Q: What does r²SCAN+rVV10 give for CsPbInCl$_6$ in P312?
A: The energy of formation is -1.65 eV per atom.

Task: estimate the MACE-MPA-0 (machine-learned potential) result for SiGe in R$\bar{3}$m.
Answer: volume 21.7 Å³ per atom

Task: estimate the DFT-PBEsol result for Ba$_3$Sr in P4/mmm.
Answer: resistivity from phonons at 300 K (in the basal plane) 39.78 μΩ cm, resistivity from phonons at 300 K (along c) 42.77 μΩ cm, electron-phonon coupling constant λ 0.255 and electrons' mean free path at 300 K 8.950 nm

In the lab, unstrained Mg2Si (antifluorite, Fm-3m) shows a density of 1.99 g/cm³.
Q: What does DFT-HSE06 give for cubic Mg$_2$Si (-1.2% strain applied along the [001] axis)?
A: The density is 2.018 g/cm³, the mean distance to the nearest neighbour is 2.737 Å, the shortest distance from Mg to its first shell of neighbours is 2.737 Å, the longest distance from Mg to its first shell of neighbours is 2.737 Å and the mean transverse strain is 0.195 %.

Q: What does DFT-r2SCAN give for In4S4TeSe in Imm2?
A: The lattice constant a is 7.428 Å, the lattice constant b is 7.600 Å, the lattice constant c is 11.25 Å, the density is 4.154 g/cm³, the mean distance to the nearest neighbour is 2.511 Å and the shortest distance from Se to its first shell of neighbours is 2.535 Å.

Q: What does PET-OMAD-S (machine-learned potential) give for Ga$_3$Sb$_3$Te$_4$Se$_2$ in P$\bar{1}$?
A: The lowest optical phonon at the zone centre (negative if imaginary) is 30.32 cm⁻¹.

Q: What does M08-SO give for Cu2CdSiSe4 in Pmn21 (+1% uniaxial strain along [010])?
A: The calculated smallest direct gap is 3.704 eV.

Task: estimate the PET-OMat-S (machine-learned potential) result for Mg$_2$Ru$_2$P in P4/mbm.
Answer: bulk modulus 128 GPa

Q: What does AM05 give for HfTi$_2$Ag$_2$NiAl$_3$ in Amm2?
A: The energy of formation is -0.30 eV per atom.

Q: What does DFT-PBEsol give for Pt$_2$CoAl$_3$ in P4/mmm?
A: The density of states within about 0.2 eV of the Fermi level is 0.529 states/eV per atom.

In experiments on BaZrO3 (Pm-3m), the highest zone-centre phonon is 516 cm⁻¹ (cubic perovskite, single crystal, infrared reflectivity with Kramers-Kronig analysis).
Q: What does DFT (LDA) give for cubic BaZrO$_3$ in Pm$\bar{3}$m (remark: without LO-TO splitting)?
A: The top optical phonon is 532 cm⁻¹.

Task: estimate the DFT-PBEsol result for Sr$_2$PtTeO$_6$ in C2/m (remark: without LO-TO splitting).
Answer: top optical phonon 698 cm⁻¹